First-principles data

Compound  Space group  System  Theory  Remark  Result  measured
antimony(III) fluoride  Ama2, orthorhombic  -  rev-vdW-DF2  -  cell length a 7.174 Å; crystallographic density D$_x$ 4.660 g/cc; average distance from each atom to its closest neighbor 2.019 Å  a = 7.26, b = 7.46, c = 4.95 Å (single crystal, single-crystal diffraction, on the paper's own axes), density 4.38 g/cm³ (288 to 298 K)
Cs$_2$HfI$_3$Cl$_3$  Fmm2, orthorhombic  -  PBEsol  -  hole effective mass (harmonic mean over directions) 0.656 mₑ  -
Hf$_6$AlGaN  F-43m, cubic  -  LAK  -  N(E) within ~0.2 eV of E$_F$ 0.790 states/eV per atom  -
cubic double perovskite PSN  -  -  LDA  -  V/N 12.8 A^3/atom  -
C$_4$H$_{10}$Cl$_2$N$_{10}$Zn  C2/c, monoclinic  +2.4% biaxial strain in the (001) plane  ωB97X  -  calculated E$_g$ 10.50 eV  -
NiBiO$_4$  I4$_1$md, tetragonal  -  PBEsol  -  heat of formation -0.81 eV per atom  -
LaIrPd  Imma, orthorhombic  -  HSE06  -  N(E) within ~0.2 eV of E$_F$ 0.466 states/eV per atom  -
platinum  Fm-3m, cubic  -3.6% uniaxial strain along [001]  PET-MAD-S 1.6 (machine-learned potential)  -  total energy per atom referenced to zero strain 2.575 meV/atom; uniaxial stress (tension positive) -1.449 GPa  -
RbHgCO$_3$F  P-6m2, hexagonal  -  r2SCAN  -  heat of formation -1.58 eV per atom  -
gray arsenic  -  +3% uniaxial strain along [11-20]  r2SCAN+D3(BJ)  doubtful: the k-mesh, or the interpolation on it, may be too coarse  N(E) within ~0.2 eV of E$_F$ 0.071 states/eV per atom  -
CrVF$_6$  R-3, rhombohedral  on the lattice of CrMoF6  PBEsol+DMFT  -  maximum long-time d-shell magnetic moment in the paramagnetic phase 2.944 μB; largest instantaneous d-shell moment m$_{inst}$ 3.018 μB  -
Ta$_2$Nb$_2$SiC$_2$  R3m, rhombohedral  +1.2% biaxial strain in the (0001) plane  PBEsol  doubtful  total energy per atom referenced to zero strain 3.562 meV/atom  -
V$_2$MoS$_4$Se$_2$  P-6m2, hexagonal  on the lattice of W2MoS4Se2  TASK  -  calculated E$_g$ 0.00 eV  -
MnIr$_3$Ga$_4$  Im-3m, cubic  -  PET-OMat-S (machine-learned potential)  not the ground state  heat of formation -0.29 eV per atom  -
CdZrN$_2$  I4$_1$/amd, tetragonal  +0.5% uniaxial strain along [001]  HSE06  -  strain averaged over the two transverse directions -0.133 %  -
TaCo$_6$Ti$_5$  Cmmm, orthorhombic  at 5 GPa  r2SCAN  doubtful  magnetic moment per atom 0.53 Bohr magnetons per atom  -
ordered Ga$_{0.2}$Al$_{0.8}$N  I4/m, tetragonal  -  r2SCAN  -  m$_e$* 0.47 mₑ  -
ordered BaCuCrTe$_{0.5}$S$_{2.5}$  Pm, monoclinic  -  HSE06  -  magnetic moment per atom 0.50 Bohr magnetons per atom  -
In$_6$AlSb$_3$As$_4$  R3m, rhombohedral  -  MACE-MPA-0 (machine-learned potential)  without LO-TO splitting  maximum zone-center phonon frequency (no LO-TO splitting) 184 cm⁻¹  -
Au$_2$NiIn  I4/mmm, tetragonal  -  optB86b-vdW  -  V/N 16.5 A^3/atom  -
HfSi3O8  C2/m  -  revTPSS  doubtful: it includes the strain energy of another functional's geometry  heat of formation -2.81 eV per atom  -
C$_{34}$H$_{42}$N$_6$NiS$_4$  P-1, triclinic  -  rVV10  doubtful: the cell isn't fully relaxed  lowest q = 0 optical phonon frequency ν$_{opt}$ (minus sign if imaginary) 34.61 cm⁻¹  -
bismuth tribromide  P2$_1$/c, monoclinic  +1% uniaxial strain along [010], other dimensions held  LDA  -  calculated smallest direct gap 2.488 eV  -
Ir$_2$CuAl$_4$  R-3m, rhombohedral  +1.5% biaxial strain in the (0001) plane  PET-OMAD-S (machine-learned potential)  -  total energy per atom referenced to zero strain 6.184 meV/atom; avg. in-plane stress (+ = tension) 4.463 GPa  -